DFT results

Ti4Ni4Ge2PtSi (space group Pm)
functional: SevenNet-l3i5 (machine-learned potential)
mean atomic volume: 14 Å3/atom

TeS3 (space group Im-3m)
functional: MACE-MPA-0 (machine-learned potential)
mean atomic volume: 21 Å3/atom

Au2AlSn (space group P-6m2)
functional: SevenNet-0 (machine-learned potential)
remark: doubtful: it relaxed to a cell whose proportions differ from the given one's by over 8%
mean atomic volume: 21 Å3/atom

GeAsSe (space group Pnna)
functional: r2SCAN+D3(BJ)
mean atomic volume: 26 Å3/atom
experiment: volume 24.94 Å³/atom (diffraction)

ScAu2 (space group I4/mmm)
functional: MACE-MPA-0 (machine-learned potential)
mean atomic volume: 19 Å3/atom

V2AlGaO6 (space group R3)
functional: SevenNet-0 (machine-learned potential)
mean atomic volume: 10 Å3/atom

Ni3RuGeSi (space group Pmn21)
functional: r²SCAN
mean atomic volume: 12 Å3/atom

Sn3C2Ge (space group P3m1)
functional: PET-OMAD-S (machine-learned potential)
mean atomic volume: 19 Å3/atom

orthorhombic MnP (space group Pnma)
functional: PET-OMat-S (machine-learned potential)
mean atomic volume: 12 Å3/atom
experiment: volume 12.34 Å³/atom (diffraction)

WSTe (space group Cm)
functional: PBE+D3(BJ)
mean atomic volume: 21 Å3/atom

Hf2Zr3TiC2N4 (space group Amm2)
functional: PET-OMat-S (machine-learned potential)
mean atomic volume: 12 Å3/atom

LaRhSi3 (space group I4mm)
functional: SevenNet-0 (machine-learned potential)
mean atomic volume: 18 Å3/atom

high-temperature clinoenstatite (MgSiO3)
functional: rigid-ion Morse (force field)
mean atomic volume: 11 Å3/atom
experiment: MgSiO3 (Pbca): volume 10.41 Å³/atom (diffraction)

In3AlGa2P5As (space group P1)
functional: PBE
mean atomic volume: 24 Å3/atom

ZrGe2Si3N8 (space group Pm)
functional: PET-MAD-S 1.6 (machine-learned potential)
mean atomic volume: 12 Å3/atom

zinc-blende ZnTe
functional: PET-MAD-S 1.6 (machine-learned potential)
mean atomic volume: 29 Å3/atom
experiment: volume 28.08 Å³/atom (diffraction)